Relaxed structures from a DFT study of interstitial W in C (Fd-3m)

They can include metastable forms and reference structures, such as a clean host or a free molecule. Learned potentials proposed many of the starting structures, and made any amorphous part.

A periodic cell (C128W, charge +1, net moment 1 μB), relaxed in r2SCAN with forces of up to 0.47 eV/Å left:
129
Lattice="7.1195 -7.1195 0 7.1195 0 7.1195 0 -7.1195 7.1195" pbc="T T T"
C 3.105 -2.254 1.307
C 1.326 -0.453 1.328
C 6.706 -5.774 1.374
C 4.901 -3.993 1.352
C 7.551 -8.46 2.221
C 5.792 -6.674 2.239
C 4.008 -4.896 2.23
C 2.216 -3.128 2.222
C 2.984 -0.563 2.996
C 6.677 -7.561 3.119
C 4.899 -5.785 3.119
C 8.444 -5.787 3.112
C 3.115 -4.015 3.111
C 6.677 -4.006 3.117
C 4.901 -2.281 3.068
C 1.324 -2.234 3.11
C 7.595 -10.207 4.007
C 9.302 -8.486 3.988
C 5.79 -8.441 4.005
C 4.008 -6.673 4.006
C 7.558 -6.672 4.006
C 2.235 -4.892 4.009
C 5.784 -4.895 4.005
C 4 -3.135 3.991
C 4.75 -0.718 4.637
C 6.702 -9.308 4.905
C 4.898 -7.56 4.894
C 8.445 -7.564 4.892
C 3.123 -5.784 4.895
C 6.669 -5.783 4.896
C 1.375 -3.978 4.909
C 4.894 -4.01 4.89
C 8.41 -3.971 4.887
C 3.087 -2.256 4.881
C 6.678 -2.236 4.886
C 9.95 -5.616 5.049
C 11.092 -8.493 5.731
C 7.662 -11.955 5.845
C 5.81 -10.164 5.834
C 9.355 -10.23 5.786
C 4.007 -8.449 5.783
C 7.575 -8.438 5.786
C 2.236 -6.671 5.788
C 5.784 -6.674 5.784
C 9.275 -6.672 5.813
C 4.008 -4.896 5.784
C 7.542 -4.888 5.79
C 5.78 -3.118 5.778
C 6.706 -11.088 6.71
C 4.9 -9.327 6.687
C 8.472 -9.331 6.677
C 3.115 -7.569 6.665
C 6.677 -7.562 6.673
C 10.251 -7.549 6.652
C 1.377 -5.772 6.703
C 4.894 -5.789 6.669
C 8.411 -5.789 6.707
C 3.125 -4.003 6.676
C 6.662 -4.005 6.674
C 4.894 -2.225 6.655
C 8.439 -2.215 6.669
C 6.737 -0.49 6.717
C 10.166 -3.923 6.757
C 12.181 -5.84 6.911
C 4 -6.688 7.544
C 7.6 -13.794 7.596
C 5.817 -11.963 7.638
C 9.356 -12.012 7.57
C 4.005 -10.225 7.574
C 7.588 -10.213 7.584
C 11.128 -10.236 7.562
C 2.216 -8.459 7.553
C 5.789 -8.463 7.551
C 12.901 -8.466 7.568
C 9.362 -8.444 7.56
C 7.553 -6.673 7.575
C 11.154 -6.688 7.605
C 5.779 -4.901 7.562
C 9.309 -4.893 7.601
C 7.552 -3.119 7.562
C 4.899 -7.61 8.4
C 3.088 -5.799 8.425
C 6.676 -5.793 8.444
C 6.666 -2.233 8.449
C 8.471 -11.12 8.466
C 6.686 -9.338 8.46
C 10.248 -9.341 8.454
C 8.465 -7.559 8.454
C 12.021 -7.581 8.477
C 10.24 -5.782 8.465
C 4.894 -4.023 8.454
C 8.438 -4.012 8.466
C 9.302 -13.811 9.313
C 11.092 -12.064 9.309
C 5.79 -10.249 9.334
C 12.899 -10.232 9.336
C 3.983 -8.528 9.271
C 11.131 -8.451 9.346
C 7.581 -8.449 9.348
C 5.809 -6.719 9.27
C 9.35 -6.673 9.348
C 7.564 -4.902 9.342
C 7.576 -12.011 9.36
C 9.361 -10.234 9.351
C 4.747 -6.039 9.967
C 10.246 -11.142 10.244
C 8.464 -9.343 10.238
C 12.019 -9.321 10.218
C 6.683 -7.568 10.232
C 10.241 -7.561 10.236
C 8.466 -5.781 10.237
C 6.727 -3.967 10.198
C 4.015 -7.054 10.754
C 9.272 -11.982 11.116
C 7.553 -10.223 11.125
C 11.147 -10.19 11.108
C 5.811 -8.533 11.078
C 9.349 -8.449 11.125
C 7.589 -6.661 11.14
C 13.129 -11.739 11.241
W 11.921 -12.975 11.96
C 12.152 -10.896 11.969
C 10.236 -9.33 12.015
C 8.466 -7.563 12.019
C 6.873 -5.7 12.106
C 9.307 -10.196 12.905
C 7.567 -8.46 12.898
C 10.748 -11.909 12.978
C 13.145 -13.684 13.194

A periodic cell (C128W, charge +3, net moment 1 μB), relaxed in r2SCAN with forces of up to 0.53 eV/Å left:
129
Lattice="7.1195 -7.1195 0 7.1195 0 7.1195 0 -7.1195 7.1195" pbc="T T T"
C 3.122 -2.242 1.314
C 6.735 -5.778 1.413
C 4.903 -3.995 1.355
C 1.373 -0.462 1.361
C 7.571 -8.465 2.238
C 4.009 -4.897 2.229
C 2.232 -3.125 2.215
C 5.797 -6.686 2.262
C 3.051 -0.491 3.036
C 6.681 -7.572 3.129
C 4.898 -5.786 3.124
C 8.438 -5.782 3.101
C 3.124 -4.01 3.107
C 6.669 -3.995 3.12
C 4.892 -2.251 3.08
C 1.337 -2.236 3.109
C 7.576 -10.225 4.002
C 5.781 -8.451 4.004
C 9.32 -8.472 3.995
C 4.003 -6.673 4.005
C 7.558 -6.673 4.005
C 2.241 -4.891 3.995
C 5.782 -4.891 4.005
C 4 -3.126 3.994
C 4.725 -0.668 4.732
C 10.078 -5.737 4.837
C 6.677 -9.337 4.886
C 4.893 -7.561 4.89
C 8.442 -7.568 4.886
C 3.123 -5.782 4.89
C 6.669 -5.781 4.89
C 1.374 -3.977 4.888
C 4.893 -4.005 4.889
C 8.422 -3.982 4.88
C 3.085 -2.256 4.887
C 6.662 -2.217 4.899
C 7.64 -11.966 5.787
C 5.772 -10.21 5.773
C 9.342 -10.23 5.777
C 7.557 -8.451 5.778
C 11.075 -8.503 5.766
C 3.999 -8.447 5.774
C 2.24 -6.674 5.784
C 5.78 -6.672 5.776
C 9.31 -6.665 5.78
C 4.004 -4.891 5.777
C 7.552 -4.888 5.775
C 5.78 -3.116 5.779
C 13.074 -6.847 6.484
C 6.671 -11.124 6.672
C 4.89 -9.337 6.664
C 8.449 -9.338 6.665
C 3.122 -7.566 6.667
C 6.67 -7.561 6.663
C 10.233 -7.557 6.665
C 1.373 -5.792 6.688
C 4.894 -5.781 6.661
C 8.44 -5.779 6.668
C 3.114 -4 6.663
C 6.673 -4.003 6.664
C 10.207 -3.978 6.678
C 4.897 -2.237 6.67
C 8.469 -2.24 6.669
C 6.852 -0.601 6.849
C 12.232 -5.969 7.11
C 11.111 -10.226 7.549
C 5.779 -8.452 7.548
C 4.002 -6.672 7.546
C 7.558 -6.671 7.549
C 5.78 -4.889 7.545
C 9.344 -12.002 7.555
C 4.016 -10.241 7.551
C 7.557 -10.221 7.556
C 2.24 -8.464 7.558
C 12.896 -8.533 7.643
C 9.333 -8.445 7.554
C 9.344 -4.905 7.553
C 7.571 -3.13 7.559
C 7.654 -13.797 7.651
C 5.845 -11.982 7.685
C 11.101 -6.723 7.664
C 8.446 -11.114 8.445
C 6.666 -9.336 8.445
C 10.225 -9.334 8.443
C 4.889 -7.568 8.425
C 8.448 -7.554 8.444
C 3.1 -5.782 8.423
C 6.68 -5.778 8.425
C 4.889 -3.991 8.422
C 8.467 -4.011 8.44
C 12.009 -7.616 8.525
C 10.23 -5.787 8.468
C 6.691 -2.261 8.479
C 9.331 -13.792 9.326
C 11.081 -11.986 9.278
C 5.781 -10.232 9.338
C 9.319 -10.212 9.32
C 12.891 -10.223 9.326
C 4 -8.475 9.306
C 7.552 -8.441 9.332
C 5.784 -6.67 9.294
C 9.343 -6.672 9.338
C 7.58 -4.899 9.316
C 7.578 -11.998 9.37
C 11.106 -8.462 9.361
C 4.868 -5.753 10.077
C 10.202 -11.098 10.194
C 8.437 -9.326 10.225
C 12.008 -9.325 10.218
C 10.227 -7.558 10.238
C 6.66 -7.548 10.224
C 8.486 -5.779 10.206
C 6.721 -3.97 10.185
C 12.849 -11.837 10.924
C 10.985 -13.862 10.967
C 9.277 -11.98 11.067
C 7.543 -10.214 11.119
C 11.07 -10.16 11.063
C 5.767 -8.488 11.081
C 9.327 -8.438 11.118
C 7.614 -6.672 11.094
C 11.957 -10.969 11.932
C 10.209 -9.313 11.999
C 8.468 -7.564 12.025
C 6.968 -5.724 11.986
W 12.231 -13.088 12.272
C 10.9 -11.811 12.747
C 9.318 -10.211 12.888
C 7.591 -8.48 12.915

A periodic cell (C128W, charge +2), relaxed in r2SCAN with forces of up to 0.54 eV/Å left:
129
Lattice="7.1195 -7.1195 0 7.1195 0 7.1195 0 -7.1195 7.1195" pbc="T T T"
C 6.675 -5.743 1.338
C 4.888 -3.995 1.342
C 1.585 -1.278 1.581
C 2.792 -1.975 1.937
C 5.807 -6.678 2.211
C 4 -4.891 2.228
C 7.488 -8.687 2.307
C 2.16 -3.19 2.412
C 6.707 -7.591 3.092
C 4.91 -5.778 3.102
C 8.463 -5.724 3.117
C 6.658 -3.982 3.105
C 4.884 -2.206 3.143
C 3.118 -4.032 3.161
C 3.124 -0.35 3.197
C 1.251 -2.346 3.292
C 5.802 -8.456 3.991
C 4.014 -6.657 3.984
C 7.588 -6.681 3.982
C 2.224 -4.901 4.022
C 5.785 -4.886 3.996
C 3.999 -3.109 4.026
C 7.512 -10.292 4.097
C 9.312 -8.441 4.071
C 4.938 -7.533 4.849
C 8.427 -4.047 4.839
C 6.668 -9.351 4.916
C 8.447 -7.552 4.922
C 3.123 -5.753 4.871
C 6.683 -5.79 4.871
C 10.234 -5.777 4.904
C 1.333 -4.018 4.931
C 4.895 -3.995 4.894
C 3.113 -2.21 4.919
C 6.64 -2.216 4.87
C 4.9 -0.434 4.919
C 4.071 -8.401 5.702
C 2.229 -6.607 5.75
C 7.565 -12.003 5.798
C 5.804 -10.235 5.767
C 9.341 -10.22 5.799
C 7.554 -8.447 5.801
C 11.126 -8.443 5.802
C 5.802 -6.66 5.772
C 9.343 -6.667 5.8
C 4.011 -4.87 5.78
C 7.554 -4.919 5.77
C 5.772 -3.115 5.782
C 8.209 -2.417 6.502
C 4.962 -9.367 6.643
C 3.239 -7.31 6.564
C 10.261 -4.082 6.641
C 6.68 -11.114 6.682
C 8.453 -9.329 6.686
C 6.671 -7.556 6.68
C 10.236 -7.556 6.686
C 8.45 -5.787 6.68
C 12.023 -5.788 6.684
C 1.355 -5.719 6.654
C 4.93 -5.746 6.667
C 6.639 -4.054 6.666
C 3.127 -3.97 6.673
C 4.9 -2.215 6.681
C 6.699 -0.449 6.705
W 2.717 -8.999 7.221
C 4.116 -10.353 7.441
C 7.488 -3.197 7.55
C 7.58 -13.71 7.555
C 5.787 -12.005 7.57
C 9.365 -11.954 7.56
C 7.56 -10.215 7.571
C 11.131 -10.215 7.57
C 5.779 -8.451 7.572
C 12.911 -8.46 7.584
C 9.343 -8.442 7.572
C 7.559 -6.672 7.572
C 11.129 -6.673 7.572
C 4.058 -6.582 7.56
C 5.782 -4.896 7.564
C 9.348 -4.908 7.576
C 1.482 -7.126 8.416
C 8.457 -11.091 8.455
C 6.666 -9.33 8.461
C 10.238 -9.327 8.456
C 4.878 -7.553 8.461
C 8.452 -7.557 8.458
C 12.025 -7.562 8.457
C 6.668 -5.789 8.46
C 10.239 -5.787 8.462
C 3.189 -5.667 8.453
C 4.9 -3.995 8.459
C 8.448 -4.024 8.475
C 6.622 -2.304 8.464
C 7.56 -11.976 9.344
C 5.762 -10.208 9.344
C 9.345 -10.211 9.344
C 7.555 -8.442 9.346
C 11.127 -8.445 9.345
C 9.342 -6.67 9.347
C 9.445 -13.602 9.364
C 11.156 -11.962 9.351
C 12.876 -10.266 9.353
C 5.778 -6.67 9.355
C 7.553 -4.911 9.359
C 3.994 -8.38 9.48
C 10.239 -11.1 10.232
C 8.446 -9.33 10.226
C 12.015 -9.341 10.231
C 6.668 -7.56 10.241
C 10.239 -7.551 10.225
C 4.897 -5.771 10.248
C 8.454 -5.788 10.244
C 6.658 -4.029 10.259
C 9.346 -12.003 11.115
C 12.9 -12.025 11.135
C 7.545 -10.224 11.104
C 11.128 -10.227 11.117
C 5.771 -8.444 11.131
C 9.335 -8.435 11.106
C 7.559 -6.672 11.132
C 11.131 -13.755 11.172
C 12.016 -11.125 12.011
C 10.224 -9.324 11.958
C 8.456 -7.557 12.013
C 6.679 -5.786 12.031
C 9.285 -10.313 12.8
C 12.917 -13.795 12.928
C 11.13 -12.042 12.879
C 7.521 -8.456 12.876

A periodic cell (C128W, charge -1, net moment 1 μB), relaxed in r2SCAN with forces of up to 0.89 eV/Å left:
129
Lattice="7.1195 -7.1195 0 7.1195 0 7.1195 0 -7.1195 7.1195" pbc="T T T"
C 1.34 -0.449 1.344
C 6.68 -5.782 1.354
C 4.907 -4.001 1.363
C 3.128 -2.222 1.359
C 7.555 -8.445 2.24
C 5.762 -6.673 2.223
C 3.989 -4.894 2.242
C 2.222 -3.076 2.284
C 6.667 -7.585 3.09
C 4.836 -5.793 3.096
C 8.476 -5.784 3.119
C 3.112 -3.996 3.145
C 6.65 -3.989 3.097
C 1.342 -2.214 3.132
C 4.9 -2.227 3.126
C 3.148 -0.463 3.093
C 7.566 -10.218 4.03
C 5.776 -8.457 4.018
C 9.352 -8.48 3.979
C 3.975 -6.689 4.022
C 7.54 -6.73 3.957
C 5.702 -4.959 3.959
C 2.22 -4.888 4.033
C 4.003 -3.114 4.025
C 6.495 -6.003 4.743
C 10.451 -5.899 4.749
C 8.484 -7.612 4.823
C 6.682 -9.328 4.916
C 4.859 -7.598 4.92
C 3.103 -5.788 4.918
C 1.335 -3.994 4.919
C 4.86 -4.015 4.931
C 3.115 -2.222 4.904
C 6.643 -2.178 4.89
C 4.928 -0.456 4.891
C 9.142 -4.373 5.174
W 7.337 -4.46 5.404
C 9.498 -6.763 5.534
C 7.569 -12.009 5.806
C 5.8 -10.224 5.806
C 9.341 -10.222 5.803
C 4.001 -8.468 5.801
C 7.586 -8.429 5.79
C 11.11 -8.43 5.796
C 2.22 -6.68 5.806
C 5.742 -6.715 5.78
C 8.808 -5.617 5.839
C 3.986 -4.896 5.812
C 5.684 -3.033 5.867
C 10.227 -7.529 6.644
C 6.686 -11.116 6.697
C 4.916 -9.336 6.701
C 8.456 -9.323 6.686
C 3.115 -7.572 6.69
C 6.698 -7.523 6.681
C 1.336 -5.784 6.695
C 4.888 -5.776 6.691
C 12.05 -5.79 6.696
C 3.102 -3.994 6.697
C 4.833 -2.166 6.702
C 8.453 -2.249 6.689
C 6.68 -0.447 6.695
C 10.324 -3.994 6.793
C 6.477 -3.81 6.927
C 8.271 -5.489 7.042
C 7.565 -13.794 7.583
C 5.799 -12.01 7.589
C 9.341 -12.009 7.582
C 4.053 -10.227 7.623
C 7.571 -10.221 7.58
C 11.089 -10.21 7.594
C 2.225 -8.463 7.576
C 5.809 -8.434 7.57
C 9.327 -8.411 7.562
C 12.88 -8.424 7.591
C 4.005 -6.674 7.575
C 7.54 -6.611 7.636
C 11.099 -6.643 7.565
C 5.729 -4.858 7.638
C 9.334 -4.793 7.745
C 7.529 -3.05 7.658
C 8.457 -11.116 8.472
C 6.682 -9.333 8.468
C 10.21 -9.319 8.471
C 4.911 -7.557 8.46
C 8.442 -7.536 8.474
C 11.988 -7.544 8.462
C 3.12 -5.782 8.462
C 6.647 -5.765 8.512
C 10.22 -5.758 8.498
C 4.855 -3.992 8.501
C 6.662 -2.175 8.507
C 8.455 -3.926 8.567
C 9.353 -13.801 9.342
C 11.133 -12.004 9.349
C 5.773 -10.236 9.344
C 4.016 -8.459 9.34
C 7.571 -12.005 9.362
C 9.337 -10.226 9.366
C 12.891 -10.218 9.378
C 7.574 -8.439 9.355
C 11.107 -8.444 9.364
C 5.797 -6.659 9.356
C 9.335 -6.667 9.374
C 7.555 -4.867 9.4
C 10.277 -11.121 10.217
C 6.683 -7.557 10.247
C 4.941 -5.789 10.218
C 8.438 -9.348 10.261
C 12.011 -9.338 10.258
C 10.213 -7.573 10.263
C 8.45 -5.775 10.267
C 6.673 -3.988 10.271
C 11.247 -13.85 11.054
C 9.54 -12.082 11.053
C 12.92 -12.011 11.142
C 11.141 -10.236 11.141
C 7.459 -10.142 11.059
C 5.78 -8.442 11.139
C 7.569 -6.675 11.148
C 9.336 -8.477 11.157
C 12.042 -11.125 12.038
C 10.258 -9.36 12.049
C 8.455 -7.573 12.038
C 6.687 -5.784 12.035
C 12.924 -13.802 12.92
C 11.204 -12.048 12.925
C 7.562 -8.462 12.919
C 9.494 -10.267 12.986

A periodic cell (C128W, charge -2, net moment 2 μB), relaxed in r2SCAN with forces of up to 0.86 eV/Å left:
129
Lattice="7.1195 -7.1195 0 7.1195 0 7.1195 0 -7.1195 7.1195" pbc="T T T"
C 6.682 -5.813 1.345
C 1.343 -0.463 1.346
C 4.945 -4.015 1.383
C 3.144 -2.223 1.362
C 7.561 -8.485 2.231
C 5.783 -6.707 2.233
C 4.056 -4.938 2.284
C 2.278 -3.105 2.306
C 6.675 -7.62 3.102
C 8.47 -5.857 3.081
C 4.904 -5.813 3.137
C 6.663 -4.035 3.112
C 1.347 -2.248 3.129
C 4.914 -2.247 3.135
C 3.128 -0.472 3.124
C 3.161 -4.013 3.173
C 7.569 -10.26 4.015
C 5.778 -8.49 4.017
C 9.346 -8.498 4
C 7.544 -6.762 3.959
C 4 -6.7 4.017
C 2.236 -4.914 4.028
C 5.755 -4.931 4.002
C 4.023 -3.139 4.036
C 8.339 -4.289 4.674
C 6.563 -5.893 4.826
C 6.675 -9.381 4.904
C 4.896 -7.587 4.909
C 8.466 -7.64 4.865
C 3.117 -5.801 4.911
C 10.251 -5.826 4.908
C 1.339 -4.029 4.909
C 4.885 -4.024 4.906
C 3.118 -2.251 4.906
C 6.684 -2.263 4.922
C 4.905 -0.472 4.909
C 7.6 -5.245 5.463
C 7.566 -12.035 5.798
C 5.787 -10.259 5.803
C 9.343 -10.26 5.797
C 7.561 -8.498 5.784
C 11.109 -8.47 5.799
C 4.042 -8.445 5.791
C 9.364 -6.767 5.751
C 2.228 -6.679 5.795
C 5.75 -6.719 5.784
C 4 -4.916 5.799
C 5.714 -3.118 5.788
C 8.335 -6.024 6.435
C 6.681 -11.149 6.69
C 4.916 -9.356 6.694
C 8.454 -9.374 6.684
C 6.656 -7.612 6.677
C 10.236 -7.599 6.679
C 3.146 -7.545 6.7
C 1.337 -5.802 6.687
C 4.881 -5.812 6.691
C 12.036 -5.83 6.693
C 3.11 -4.027 6.689
W 8.444 -3.987 6.686
C 4.851 -2.22 6.679
C 6.659 -0.446 6.687
C 6.388 -3.896 6.822
C 10.465 -4.137 6.923
C 7.548 -6.719 7.513
C 7.564 -13.814 7.576
C 5.8 -12.04 7.586
C 9.343 -12.037 7.578
C 7.568 -10.26 7.578
C 11.102 -10.255 7.584
C 4.083 -10.229 7.618
C 5.79 -8.479 7.571
C 9.341 -8.482 7.571
C 2.253 -8.402 7.593
C 12.862 -8.439 7.589
C 4.016 -6.681 7.576
C 11.134 -6.726 7.587
C 5.714 -4.927 7.595
C 7.094 -3.084 7.653
C 9.662 -4.854 7.899
C 8.456 -7.584 8.445
C 6.701 -5.79 8.437
C 8.455 -11.153 8.467
C 6.684 -9.367 8.469
C 10.223 -9.372 8.47
C 4.914 -7.576 8.466
C 12 -7.587 8.465
C 10.308 -5.902 8.538
C 3.116 -5.808 8.467
C 4.852 -4.04 8.499
C 6.582 -2.181 8.535
C 8.704 -4.125 8.696
C 9.345 -13.836 9.338
C 7.566 -12.052 9.348
C 5.808 -6.686 9.348
C 11.11 -12.035 9.371
C 5.805 -10.263 9.368
C 9.341 -10.266 9.361
C 12.861 -10.247 9.401
C 4.027 -8.466 9.363
C 7.571 -8.478 9.352
C 11.113 -8.483 9.361
C 9.353 -6.72 9.364
C 7.622 -4.925 9.376
C 8.46 -9.381 10.25
C 6.688 -7.583 10.244
C 10.225 -7.585 10.237
C 4.906 -5.806 10.246
C 6.686 -4.024 10.246
C 10.235 -11.16 10.25
C 11.99 -9.382 10.271
C 8.461 -5.82 10.261
C 11.141 -13.821 11.137
C 9.372 -12.093 11.074
C 12.905 -12.033 11.142
C 7.552 -10.314 11.115
C 5.801 -8.482 11.14
C 9.353 -8.444 11.104
C 7.573 -6.682 11.129
C 11.113 -10.258 11.152
C 12.007 -11.149 12.049
C 10.299 -9.282 11.971
C 8.442 -7.545 12.001
C 6.677 -5.802 12.026
C 9.368 -9.787 12.838
C 12.906 -13.815 12.923
C 7.546 -8.397 12.902
C 11.146 -12.059 12.97
C 8.581 -9.059 13.684

A periodic cell (C128W, charge -2), relaxed in r2SCAN with forces of up to 0.83 eV/Å left:
129
Lattice="7.1195 -7.1195 0 7.1195 0 7.1195 0 -7.1195 7.1195" pbc="T T T"
C 6.68 -5.812 1.346
C 4.943 -4.017 1.386
C 3.14 -2.228 1.359
C 1.341 -0.458 1.352
C 7.561 -8.477 2.234
C 5.782 -6.705 2.235
C 4.053 -4.939 2.289
C 2.264 -3.108 2.296
C 6.674 -7.617 3.105
C 8.471 -5.856 3.081
C 4.905 -5.813 3.141
C 6.662 -4.037 3.11
C 1.343 -2.248 3.127
C 4.913 -2.248 3.136
C 3.128 -0.474 3.124
C 3.155 -4.017 3.17
C 7.566 -10.259 4.016
C 5.777 -8.489 4.018
C 9.344 -8.498 3.999
C 7.545 -6.76 3.962
C 4 -6.699 4.019
C 2.234 -4.916 4.028
C 5.758 -4.932 4.005
C 4.02 -3.14 4.035
C 8.36 -4.28 4.67
C 6.57 -5.889 4.83
C 6.672 -9.381 4.905
C 4.894 -7.588 4.911
C 8.466 -7.641 4.865
C 3.117 -5.801 4.913
C 10.253 -5.83 4.905
C 1.337 -4.029 4.908
C 4.886 -4.027 4.909
C 3.117 -2.252 4.906
C 6.686 -2.265 4.927
C 4.906 -0.473 4.908
C 7.61 -5.238 5.465
C 7.564 -12.034 5.798
C 5.782 -10.261 5.803
C 9.343 -10.26 5.797
C 7.561 -8.497 5.784
C 11.111 -8.473 5.798
C 4.032 -8.449 5.788
C 9.367 -6.769 5.75
C 2.228 -6.678 5.797
C 5.754 -6.718 5.784
C 4.001 -4.916 5.801
C 5.716 -3.118 5.797
C 8.356 -6.014 6.445
C 6.678 -11.15 6.69
C 4.908 -9.358 6.692
C 8.453 -9.375 6.683
C 6.657 -7.612 6.677
C 10.237 -7.603 6.679
C 3.145 -7.548 6.7
C 1.337 -5.801 6.687
C 4.888 -5.81 6.691
C 12.034 -5.832 6.693
C 3.11 -4.027 6.69
W 8.477 -3.997 6.651
C 4.855 -2.22 6.681
C 6.657 -0.436 6.686
C 6.41 -3.886 6.833
C 10.475 -4.168 6.949
C 7.553 -6.719 7.514
C 7.563 -13.809 7.578
C 5.797 -12.041 7.586
C 9.343 -12.037 7.578
C 7.565 -10.261 7.577
C 11.105 -10.254 7.584
C 4.078 -10.234 7.618
C 5.787 -8.481 7.571
C 9.34 -8.484 7.571
C 2.248 -8.411 7.602
C 12.863 -8.432 7.586
C 4.017 -6.681 7.575
C 11.132 -6.727 7.588
C 5.729 -4.922 7.597
C 7.145 -3.046 7.631
C 9.666 -4.858 7.916
C 8.458 -7.587 8.448
C 6.702 -5.791 8.439
C 8.454 -11.153 8.466
C 6.682 -9.368 8.469
C 10.224 -9.371 8.469
C 4.911 -7.578 8.466
C 11.999 -7.585 8.466
C 10.301 -5.909 8.55
C 3.118 -5.808 8.466
C 4.859 -4.037 8.497
C 6.596 -2.171 8.523
C 8.682 -4.133 8.683
C 9.344 -13.834 9.339
C 7.566 -12.052 9.347
C 5.807 -6.688 9.347
C 11.114 -12.035 9.367
C 5.804 -10.263 9.37
C 9.341 -10.266 9.357
C 12.866 -10.246 9.395
C 4.023 -8.47 9.362
C 7.569 -8.48 9.351
C 11.113 -8.483 9.362
C 9.351 -6.726 9.369
C 7.612 -4.929 9.379
C 10.237 -11.162 10.244
C 8.46 -9.38 10.247
C 6.686 -7.585 10.244
C 10.224 -7.585 10.238
C 4.906 -5.806 10.245
C 6.683 -4.024 10.248
C 11.993 -9.381 10.269
C 8.457 -5.822 10.264
C 11.143 -13.823 11.136
C 9.379 -12.096 11.067
C 12.9 -12.031 11.143
C 7.554 -10.316 11.111
C 11.106 -10.257 11.148
C 5.802 -8.487 11.143
C 9.349 -8.44 11.101
C 7.569 -6.682 11.131
C 10.271 -9.281 11.958
C 8.44 -7.54 12.005
C 6.673 -5.801 12.026
C 11.999 -11.148 12.051
C 9.332 -9.781 12.817
C 12.904 -13.814 12.923
C 7.542 -8.387 12.907
C 11.143 -12.063 12.976
C 8.582 -9.058 13.689

A periodic cell (C128W, charge -4), relaxed in r2SCAN with forces of up to 0.61 eV/Å left:
129
Lattice="7.1195 -7.1195 0 7.1195 0 7.1195 0 -7.1195 7.1195" pbc="T T T"
C 6.684 -5.815 1.346
C 1.344 -0.472 1.341
C 4.953 -4.015 1.386
C 3.15 -2.231 1.365
C 7.555 -8.486 2.22
C 5.783 -6.708 2.235
C 4.067 -4.946 2.292
C 2.291 -3.116 2.32
C 6.678 -7.627 3.096
C 8.47 -5.856 3.083
C 4.911 -5.812 3.147
C 6.667 -4.037 3.114
C 1.354 -2.256 3.125
C 4.919 -2.247 3.141
C 3.131 -0.474 3.123
C 3.165 -4.009 3.184
C 7.572 -10.259 4.011
C 5.773 -8.491 4.016
C 9.344 -8.502 3.996
C 7.541 -6.762 3.956
C 4.002 -6.701 4.02
C 2.238 -4.914 4.03
C 5.76 -4.934 4.005
C 4.028 -3.142 4.04
C 8.352 -4.276 4.689
C 6.575 -5.891 4.817
C 6.674 -9.382 4.902
C 4.892 -7.594 4.913
C 8.465 -7.64 4.866
C 3.116 -5.804 4.915
C 10.249 -5.825 4.912
C 1.34 -4.029 4.907
C 4.884 -4.024 4.909
C 6.682 -2.265 4.929
C 3.118 -2.249 4.906
C 4.905 -0.469 4.911
C 7.603 -5.227 5.452
C 7.566 -12.034 5.798
C 5.786 -10.262 5.801
C 9.343 -10.259 5.797
C 4.036 -8.462 5.792
C 7.561 -8.497 5.782
C 11.106 -8.467 5.804
C 9.35 -6.767 5.753
C 2.226 -6.683 5.797
C 5.751 -6.718 5.782
C 4 -4.917 5.801
C 5.703 -3.122 5.788
C 8.314 -6.03 6.428
C 6.682 -11.149 6.691
C 4.913 -9.361 6.697
C 8.454 -9.373 6.684
C 3.144 -7.558 6.703
C 6.653 -7.614 6.68
C 10.231 -7.594 6.678
C 1.339 -5.805 6.688
C 4.884 -5.813 6.691
C 12.033 -5.826 6.694
C 3.109 -4.026 6.692
W 8.464 -3.996 6.715
C 4.846 -2.224 6.678
C 6.651 -0.438 6.694
C 6.394 -3.88 6.827
C 10.47 -4.151 6.946
C 7.546 -6.714 7.511
C 7.563 -13.816 7.577
C 5.801 -12.039 7.588
C 9.341 -12.039 7.577
C 7.568 -10.26 7.578
C 11.097 -10.253 7.582
C 4.088 -10.235 7.622
C 5.787 -8.483 7.571
C 9.339 -8.478 7.571
C 2.255 -8.427 7.588
C 12.861 -8.426 7.596
C 4.015 -6.684 7.574
C 11.135 -6.722 7.594
C 5.724 -4.923 7.591
C 7.087 -3.037 7.609
C 9.697 -4.868 7.916
C 8.457 -7.575 8.446
C 6.705 -5.786 8.434
C 8.455 -11.154 8.467
C 6.685 -9.366 8.47
C 10.22 -9.37 8.47
C 4.914 -7.577 8.468
C 11.992 -7.583 8.464
C 3.117 -5.811 8.466
C 4.855 -4.037 8.495
C 6.583 -2.169 8.514
C 10.333 -5.904 8.559
C 8.744 -4.141 8.704
C 9.344 -13.839 9.335
C 7.565 -12.051 9.35
C 5.809 -6.684 9.348
C 11.11 -12.033 9.368
C 5.811 -10.263 9.374
C 9.34 -10.264 9.36
C 12.869 -10.239 9.393
C 4.031 -8.466 9.366
C 7.573 -8.474 9.35
C 11.108 -8.48 9.363
C 9.357 -6.718 9.366
C 7.63 -4.916 9.364
C 10.234 -11.161 10.247
C 8.461 -9.376 10.248
C 6.689 -7.583 10.244
C 10.223 -7.582 10.237
C 4.905 -5.805 10.245
C 6.689 -4.017 10.233
C 11.984 -9.381 10.274
C 8.461 -5.817 10.26
C 11.14 -13.82 11.139
C 9.372 -12.091 11.078
C 12.906 -12.026 11.137
C 7.561 -10.308 11.123
C 5.804 -8.484 11.144
C 9.357 -8.443 11.104
C 7.574 -6.681 11.132
C 11.108 -10.256 11.152
C 12.004 -11.147 12.048
C 10.272 -9.296 11.972
C 8.44 -7.544 12.008
C 6.675 -5.8 12.025
C 9.249 -9.792 12.735
C 12.903 -13.812 12.926
C 7.536 -8.398 12.916
C 11.138 -12.053 12.977
C 8.585 -9.071 13.663
